Task: estimate the DFT (r2SCAN) result for Sr2RuO5 [Pnma].
Answer: bulk modulus K 100 GPa

Task: estimate the DFT (r2SCAN) result for Ba2Sm2Mn2Fe2O11 [P-42m].
Answer: volume 13 A^3/atom

Task: estimate the r²SCAN+DMFT at 600 K with a fixed double counting result for TaRu7 [P-6m2].
Answer: spectral weight on magnetic ions normalised to the total at the poorer edge of the DMFT energy gap, assigned 0 if there is no gap or a broad band sets it 0.00 %

Task: estimate the DFT (r2SCAN) result for Y2MnFeO6 [P2_1/c].
Answer: E_form -2.9 eV atom⁻¹

Task: estimate the DFT (r2SCAN) result for rock-salt SrO [Fm-3m].
Answer: bulk modulus K 94 GPa
Experimentally, it has a bulk modulus of 89.28 GPa (298 K, isothermal).

Task: estimate the hybrid DFT (HSE06) result for Co2GeO4 [I-42d].
Answer: average altermagnetic splitting ⟨ΔE⟩ from HSE06 0.038 eV

Q: What does DFT (r2SCAN) give for ScHf2N [P3m1]?
A: The mass density is 10.23 g/cm^3, the decomposition energy (negative if stable) is 14 meV per atom, the cohesive energy Ec is 6.47 eV atom⁻¹ and the density of states at the Fermi level is 0.35 per eV per atom.

Q: What does DFT (r2SCAN) give for ZrNb3Mn8 [P3m1] (no spin)?
A: The mass density is 8.50 g/cm^3, the cohesive energy Ec is 4.08 eV atom⁻¹ and the density of states at the Fermi level is 1.531 per eV per atom.

Q: What does r²SCAN+U, by a search for non-collinear orders give for Mn3WO6 [Pa-3]?
A: The total magnetization from a noncollinear calculation is 0.00 μB per formula unit.

Task: estimate the hybrid DFT (HSE06) result for LaTi6O12 [C2/m].
Answer: highest magnetic moment on any atom 0.62 μB, volume magnetization μ0M 0.05 T and lowest energy among non-FM spin configurations, referenced to FM -18 meV per magnetic atom

Q: What does DFT (r2SCAN) give for Mn2Si3O8 [P2221]?
A: The volume is 14 A^3/atom.

Q: What does r²SCAN+U+rVV10 give for CuAl2O4 [P4_2/mcm]?
A: The net magnetic moment μ is 0.0 Bohr magnetons per atom.

Q: What does r²SCAN+rVV10 give for BaHg3Sc2Ru2O12 [Pn-3]?
A: The E_form is -1.9 eV atom⁻¹.

Task: estimate the r²SCAN+rVV10 result for In4As2Se3 [P1].
Answer: calculated lowest direct bandgap 0.86 eV

Task: estimate the r²SCAN+rVV10 result for GeSb2Po2Te2 [R-3m].
Answer: mass density 7.37 g/cm^3, decomposition energy (negative if stable) 14 meV per atom, cohesive energy Ec 2.84 eV atom⁻¹ and density of states at the Fermi level 0.00 per eV per atom

Q: What does r²SCAN, Reuss's bound at 300 K give for ZnBe2Si3N6 [Cm]?
A: The r2SCAN Reuss-averaged bulk modulus at room temperature is 218.5 GPa.

Q: What does DFT (r2SCAN) give for Ca3MgSn2 [Pmn2_1] (non-spin-polarized)?
A: The volume is 30 A^3/atom.

Q: What does DFT (r2SCAN) give for MoCu6 [R-3]?
A: The volume is 12 A^3/atom.

Q: What does hybrid DFT (HSE06) give for RbKAgBi [Ama2]?
A: The calculated band gap Eg is 1.3 eV.

Task: estimate the DFT (r2SCAN) result for In7Si2 [P2_1/c].
Answer: net magnetic moment μ 0.0 Bohr magnetons per atom

Q: What does DFT-PBEsol give for LaYCo2Ni6B2 [P6/mmm]?
A: The E_form is -0.4 eV atom⁻¹.

Q: What does DFT (r2SCAN) give for VMn [Pm-3m]?
A: The net magnetic moment μ is 0.1 Bohr magnetons per atom.

Task: estimate the DFT (r2SCAN) result for CuGaSe2 [P-4m2].
Answer: volume 22 A^3/atom
As measured, CuGaSe2 (I-42d) has a volume of 21.76 Å³/atom (293 K, diffraction).

Task: estimate the r²SCAN+rVV10 result for the (112) surface of ZnSn2Sb2 [I41/amd].
Answer: E_surf 0.6 J m⁻²

Q: What does r²SCAN+rVV10 give for NiCoMoS4 [Pmmn]?
A: The volume is 15 A^3/atom.

Task: estimate the DFT (r2SCAN) result for a (100)-oriented surface of BaLa2Se4 [I-42d] (remark: perhaps lowered by a distortion).
Answer: E_surf 0.6 J m⁻²

Task: estimate the DFT (r2SCAN) result for Ti3Ag2Ge3 [C2/m].
Answer: E_form -0.4 eV atom⁻¹

Task: estimate the DFT (r2SCAN) result for ordered CoPdSn0.25Ge0.75 [Amm2].
Answer: mass density 9.62 g/cm^3, decomposition energy (negative if stable) 145 meV per atom, cohesive energy Ec 4.34 eV atom⁻¹ and density of states at the Fermi level 0.34 per eV per atom

Task: estimate the DFT (r2SCAN) result for ScBO3 [Cmcm].
Answer: volume 10 A^3/atom
As measured, ScBO3 (R-3c) has a volume of 9.93 Å³/atom (diffraction).

Task: estimate the DFT (r2SCAN) result for FeB3 [P2_1/m].
Answer: bulk modulus K 284 GPa

Task: estimate the r²SCAN+U result for SrZnNiO3 [C2/m].
Answer: net magnetic moment μ 0.0 Bohr magnetons per atom

Q: What does r²SCAN+rVV10 give for RuSF2 [P21/c]?
A: The mass density is 5.19 g/cm^3, the decomposition energy (negative if stable) is 54 meV per atom, the cohesive energy Ec is 4.33 eV atom⁻¹ and the density of states at the Fermi level is 0.19 per eV per atom.